Formula	Symmetry	System	Theory	Remark	Work function Φ [eV]	experimental value
L12 Fe3Pd (111) surface	-	8.6 Å film	r²SCAN	-	4.75	-
tetragonal Ta2Si (ditantalum silicide)	I4/mcm	(101) surface, 9.7 Å film	GGA-PBEsol	-	4.08	-
Fe4Ni	Fmmm	(010) surface, 6.0 Å film	GGA-PBE	-	4.78	-
cubic PtCu3 (111) surface	Pm-3m	6.5 Å film	GGA-PBEsol	-	5.13	-
Ta2Nb2Se3STe4	-	2D form	GGA-PBE	-	5.10	-
rhombohedral SrSi2 (strontium disilicide)	R-3m	(11-20) surface, 7.8 Å film	GGA-PBE	-	2.99	-
rhombohedral PtCu4 (10-11) surface	R-3m	6.8 Å film	GGA-PBEsol	-	4.86	-
tetragonal CoNi2Si6 (100) surface	I4/mmm	3.8 Å film	r²SCAN	-	4.57	-
hexagonal WSn2 (0001) surface	P6222	15.0 Å film	GGA-PBEsol	-	4.28	-
rhombohedral Fe2O3 (ferric oxide)	R-3c	(0001) surface, 4.4 Å film	r2SCAN+rVV10	doubtful	4.08	work function 4.5 eV (α, single crystal, (0001) face, ion-bombarded surface)
orthorhombic HfPtSi2 (010) surface	Pmn21	17.1 Å film	r²SCAN	-	3.76	-
Bi3SbSe3Te3	-	Sn_Bi center (site 1 of 3) in a sheet, 1 in 6	PBE+D3	doubtful	5.31	-
hcp copper (10-10) surface	-	8.7 Å film	r²SCAN	-	4.63	Cu (Fm-3m): work function 4.5 eV (photoelectric)
orthorhombic C (carbon)	Fmmm	2D form, 2 layers	HSE	-	4.22	C (P63/mmc): work function 4.8 eV (film, 7 layers, Kelvin probe force microscopy in ultra-high vacuum)
orthorhombic BaSrPt2Sb6 (110) surface	Amm2	8.0 Å film	r²SCAN	-	3.76	-
cubic Sr2CoH6 (111) surface	Fm-3m	12.9 Å film	GGA-PBE	-	1.27	-
PdAuSn8	-	(010) film, about 12 Å thick (on the ordered crystal's own axes), with Bi for the outermost Sn	r²SCAN	-	3.92	-
tetragonal Hf3C2N (110) surface	I4/mmm	9.1 Å film	GGA-PBEsol	-	3.37	-
Ru3Sb	Pm-3m	(111) surface, 9.0 Å film	r²SCAN	-	4.49	-
C54 titanium disilicide (100) surface	-	6.0 Å film	LDA	-	4.21	TiSi2 (Fddd): work function 3.95 eV
ZrWN2	P-6m2	(11-20) surface, 7.3 Å film	r²SCAN	-	2.74	-
Co	-	(0001) film, about 14 Å thick, with Ni for the outermost Co	vdW-DF-C09	-	4.80	-
orthorhombic FeCoB (110) surface	Fmmm	5.4 Å film	GGA-PBE	-	4.36	-
rock salt nickel oxide (110) surface	-	4.4 Å film	GGA-PBEsol	not the ground state	4.77	NiO (Fm-3m): work function 6.3 eV (photoemission spectroscopy)